Computed values

C<sub>3</sub>H<sub>5</sub>AuIN [P2<sub>1</sub>/m, No. 11]
functional: r2SCAN+D3(BJ)
theoretical smallest direct gap: 3.446 eV

CdSr<sub>2</sub>H<sub>6</sub> [I4/mmm, No. 139]
functional: SevenNet-l3i5 (machine-learned potential)
remark: doubtful: it relaxed to a cell whose proportions differ from the given one's by over 8%
shear modulus (Hill average): 21.31 GPa
Young's modulus (Hill average): 53.61 GPa
elastic constant C11: 72.50 GPa
elastic constant C12: 14.46 GPa
elastic constant C13: 27.10 GPa
elastic constant C33: 50.62 GPa

PtSnS<sub>4</sub> [P-4m2, No. 115], uniaxial strain ∥ [001]: +2%
functional: HSE06
mean transverse strain: -0.538 %

AlPtCoTa [F-43m, No. 216]
functional: BLYP
net moment: 0.32 μB/atom

Al<sub>2</sub>RhNi [Imm2, No. 44]
functional: r2SCAN
theoretical band gap: 0.00 eV

Bi<sub>3</sub>Se<sub>4</sub> [R-3m, No. 166], -2% biaxial strain parallel to (0001)
functional: GFN1-xTB (tight binding)
remark: doubtful: it relaxed to a cell whose proportions differ from the given one's by over 8%
energy relative to the unstrained cell: 5.348 meV/atom
mean in-plane stress, positive in tension: -1.492 GPa

Sn<sub>4</sub>GeSi<sub>3</sub> [P3m1, No. 156], pressure: 2 GPa
functional: PBEsol
volume: 26.1 Å³/atom

Mo<sub>3</sub>WSe<sub>8</sub> [P-6m2, No. 187]
functional: r2SCAN
mean electron mass: 0.56 m_e

AgInTe2 [P3m1]
functional: PET-OMAD-S (machine-learned potential)
remark: without LO-TO splitting
top optical phonon: 182 cm-1
experiment: AgInTe2 (I-42d): highest zone-centre phonon = 168 cm⁻¹ (far-infrared reflectivity)

Ru2CoPt4Cu [P4/mmm], -1% biaxial strain in the (001) plane
functional: rVV10
energy relative to the unstrained cell: 2.820 meV/atom
mean in-plane stress, positive in tension: -3.269 GPa

Ir<sub>3</sub>Co [I4/mmm, No. 139], in the CoPt<sub>3</sub> lattice
functional: r2SCAN
net moment: 0.68 μB/atom

Ni<sub>2</sub>PtRu<sub>6</sub> [P-3m1, No. 164], pressure: 3 GPa
functional: r2SCAN
density of states within about 0.2 eV of the Fermi level: 1.213 states/eV per atom